hcp Dy [P63/mmc] by PBEsol => K_0 42 GPa; vs experiment: bulk modulus = 41 GPa (293 K, adiabatic)
Fe₅Y₃O₁₂ garnet by HSEsol (remark: of the electrons alone, at long wavelengths) => refractive index 2.16, refractive index anisotropy (Δn) 0.000; vs experiment: refractive index = 2.22 (single crystal, at 1153 nm)
tetragonal TlS [No. 140] by r²SCAN => enthalpy of formation -0.33 eV/atom; vs experiment: formation enthalpy = -52.72 kJ/mol (298 K)
orthorhombic Cs₂SO₄ by PBE (remark: without LO-TO splitting) => ω_max(Γ) 1085 cm-1
ZnYCsSe₃ [No. 63] by HSE06 => a 4.167 angstrom, unit cell dimension b 16.155 angstrom, lattice constant c 10.985 angstrom; vs experiment: a = 4.141, b = 15.815, c = 10.928 Å (153 K, diffraction, on the paper's own axes)
CdCl₂ [No. 166] by vdW-DF-cx => calculated smallest valence-to-conduction band separation at the same k-point 3.68 eV; vs experiment: band gap = 6.4 eV (single crystal, near-normal-incidence reflectance)
Cu3SbSe4 [I-42m] by PBEsol => enthalpy of formation -0.15 eV/atom; vs experiment: formation enthalpy = -178.6 kJ/mol (powder, 298 K, EMF)
Co₃LuB₂ [No. 191] by r²SCAN => atomic volume 10.4 A^3/atom; vs experiment: volume = 10.77 Å³/atom (diffraction)
L12 Rh₃Ta [No. 221] by PBE+D3 => net magnetic moment μ 0.00 μB/atom
FeSO4 [Pnma] by PBEsol => atomic volume 11.7 A^3/atom; vs experiment: volume = 11.81 Å³/atom (293 K, diffraction)
Nd₃Te₄ [No. 220] by B3LYP => atomic volume 38.6 A^3/atom; vs experiment: volume = 29.95 Å³/atom (diffraction)
brunogeierite (Fe₂GeO₄) by HSE06 => calculated electronic band gap 2.15 eV; vs experiment: optical gap = 2.3 eV (spinel, single crystal, approximate, optical absorption edge)
marcasite-type RuP₂ by PBE => atomic volume 14.7 A^3/atom; vs experiment: volume = 14.42 Å³/atom (diffraction)
Cs2W3O9(TeO3) [P63] by PBE => atomic volume 17.1 A^3/atom; vs experiment: volume = 16.03 Å³/atom (296 K, diffraction)
Cu2CdSiS4 [Pmn21] by r2SCAN+D4 => enthalpy of formation -0.65 eV/atom
ilmenite TiNiO₃, on the r2SCAN+U structure by PBEsol with its own U and V => spin moment per Ni atom 1.71 Bohr magnetons; vs experiment: ordered moment = 2.25 μB (ilmenite, for Ni)